Computed values

BaSrZrTiO$_6$ in Pmm2, no. 25, (001)-plane biaxial strain: +3%; r2SCAN; energy relative to the unstrained structure: 23.46 meV/atom; average of the two in-plane principal stresses (tension taken as positive): 8.806 GPa
B$_2$PN in P$\bar{4}$m2, no. 115, (001)-plane biaxial strain: -2.4%; PBEsol; energy relative to the unstrained structure: 16.54 meV/atom; average of the two in-plane principal stresses (tension taken as positive): -13.10 GPa
In$_2$AlP$_2$As in P3m1, no. 156; PET-MAD-S 1.6 (machine-learned potential); minimum optical phonon frequency ω$_{min}$ at the Γ point (imaginary modes negative): 45.11 cm^-1
Ca2PbH6 in P-3m1; PBE (remark: without LO-TO splitting); maximum zone-center phonon frequency (no LO-TO splitting): 968 cm^-1
rhombohedral MoS$_2$, +2% strain applied along the [0001] axis; LAK; theoretical E$_{gap}$: 1.0 eV
scandium sodium fluoride (ScNaF$_4$) in R$\bar{3}$m, no. 166; SevenNet-0 (machine-learned potential); bulk modulus B: 61 GPa
barium strontium titanium oxide (BaSrTi$_2$O$_6$) in R3m, no. 160, (0001)-plane biaxial strain: -0.8%; PBE (remark: doubtful); harmonic average of the effective mass of holes over crystal directions: 1.623 mₑ
Ge in I4/mmm, no. 139, starting from the Immm structure; r2SCAN; average volume per atom: 19 A^3/atom [experimental value: Ge (Fd-3m): volume 22.64 Å³/atom (298 K, diffraction)]
Zr2Ti2VN5 in R-3m, +1.6% biaxial strain in the (0001) plane, other dimensions held; PBE; DOS within ~0.2 eV of E$_F$: 0.526 states/eV per atom; energy relative to the unstrained structure: 10.30 meV/atom; average of the two in-plane principal stresses (tension taken as positive): 8.940 GPa
TlInP2 in R3m; LDA; average volume per atom: 26 A^3/atom
LaMnZn$_2$ intermetallic in P4/mmm, no. 123, -1% strain applied along the [100] axis; LDA; net magnetic moment μ: 0.8 μ_B/atom
TiGeO4 in Pmmm, on the lattice of SnGeO4; PBE; theoretical E$_{gap}$: 0.6 eV